Simulation summary

1. marcasite-type CoSb2, -2% (010) biaxial strain: DFT-PBEsol density of states within about 0.2 eV of the Fermi energy 0.284 states/eV per atom, E_strain 13.43 meV atom⁻¹, average in-plane normal stress (+ tensile, − compressive) -5.638 GPa
2. TiSiO4 (F-43m), at a pressure of 1.5 GPa: DFT-PBEsol cell parameter a 7.856 Å, theoretical density 1.917 g/cm^3, average nearest-neighbor distance ⟨d_NN⟩ 1.644 Å, avg. NN distance at the Ti site (4 neighbors) 1.786 Å
3. Ba3N (P63/mcm): PBE+D3 density of states within about 0.2 eV of the Fermi energy 0.712 states/eV per atom
4. Cd3SeTe2 (P3m1), +2% uniaxial strain along [0001]: PET-MAD-S 1.6 (machine-learned potential) E_strain 1.973 meV atom⁻¹, uniaxial stress (+ tensile, − compressive) 1.004 GPa
5. CuCo6Ni (Pm): DFT-PBEsol calculated energy band gap 0.00 eV
6. AgCuCl2 (P3m1), +3.6% biaxial strain in the (0001) plane: GFN1-xTB (tight binding) min. optical phonon freq. at Γ (imag. as negative) 39.55 cm⁻¹
7. Ba3MgNb2O9 (P-3m1), at a pressure of 2.5 GPa: DFT-r2SCAN electron effective mass m* 0.78 m0
8. HfN (P63/mmc), under uniaxial strain of -1.2% in the [0001] direction: DFT-PBE (remark: doubtful) average electron speed at the Fermi level 5.004 10⁵ m/s
9. MgZnO2 (R3m), under biaxial strain of +2.4% in the (0001) plane, other dimensions fixed: r2SCAN+D3(BJ)-ATM (remark: doubtful) reciprocal of the direction-averaged inverse hole effective mass 0.784 m0
10. Ru5Pt (P-6m2), +1.5% (0001) biaxial strain: PET-OMAD-S (machine-learned potential) E_strain 10.43 meV atom⁻¹, average in-plane normal stress (+ tensile, − compressive) 7.953 GPa
11. Co2NiSi6 (I4/mmm), -0.8% (110) biaxial strain: DFT-PBE density of states within about 0.2 eV of the Fermi energy 0.254 states/eV per atom, E_strain 1.128 meV atom⁻¹, average in-plane normal stress (+ tensile, − compressive) -1.640 GPa
12. HfTi2C3 (C2/m), -1% uniaxial strain along [100]: DFT-PBE E_strain 1.584 meV atom⁻¹, uniaxial stress (+ tensile, − compressive) -4.039 GPa
13. cubic SrTiO3 (Pm-3m), -1% uniaxial strain along [001]: vdW-DF electron effective mass m* 0.61 m0; vs experimental value: SrTiO3 (Pm-3m): electron mass = 1.5 mₑ (a cyclotron mass, at a low temperature, by quantum oscillations, on electron-doped single crystals)
14. theta-Ni2Si: DFT-PBE density of states within about 0.2 eV of the Fermi energy 0.559 states/eV per atom
15. InAlP2 (P-4m2), -0.8% (001) biaxial strain: DFT-PBE min. optical phonon freq. at Γ (imag. as negative) 100.1 cm⁻¹
16. K2BiSbTe4 (C2/m): PET-MAD-S 1.6 (machine-learned potential) shear modulus (VRH average) 13.73 GPa, polycrystalline Young's modulus (Hill) 34.87 GPa, isotropic Poisson ratio (VRH) 0.270, longitudinal sound velocity v_l (polycrystalline) 2.894 km s⁻¹, shear sound speed (polycrystalline) 1.625 km s⁻¹, Debye characteristic temperature from elastic data 162.0 K
17. cotunnite-type PbF2: DFT-PBEsol cell parameter a 6.408 Å, b-axis length 3.864 Å, lattice constant c 7.664 Å, theoretical density 8.583 g/cm^3, average nearest-neighbor distance ⟨d_NN⟩ 2.425 Å; vs experimental value: a = 6.447, b = 3.902, c = 7.651 Å (cotunnite (alpha), powder, 300 K, Pnma setting, x-ray diffraction, on the paper's own axes), density = 8.24 g/cm³ (α, orthorhombic)
18. Cu3Au-type Au3Li: DFT-PBEsol theoretical density 15.72 g/cm^3, average nearest-neighbor distance ⟨d_NN⟩ 2.816 Å, cell parameter a 3.982 Å, avg. NN distance at the Li site (12 neighbors) 2.816 Å; vs experimental value: a = 3.973 Å (diffraction)
19. SiGe (R3m): DFT-PBEsol theoretical density 3.940 g/cm^3, average nearest-neighbor distance ⟨d_NN⟩ 2.396 Å, cell parameter a 3.913 Å, lattice constant c 67.23 Å, avg. NN distance at the Ge site (4 neighbors) 2.398 Å
20. HfVSi (F-43m): DFT-PBE volume 19.5 Å^3/atom
21. trigonal BaSi2, at a pressure of 4 GPa: PET-OMAD-S (machine-learned potential) volume 22.9 Å^3/atom; vs experimental value: BaSi2 (P-3m1) at ambient pressure: volume = 25.20 Å³/atom (diffraction)
22. hexagonal Na3Sb: PET-MAD-S 1.6 (machine-learned potential) (remark: without LO-TO splitting) highest phonon wavenumber at q = 0 (without LO–TO splitting) 207 cm⁻¹
23. θ-Fe3C: DFT-r2SCAN volume 9.7 Å^3/atom; vs experimental value: volume = 9.66 Å³/atom (40 K, diffraction)
24. wurtzite SnC (P63mc), +1.5% biaxial strain in the (0001) plane: optB88-vdW volume 17.4 Å^3/atom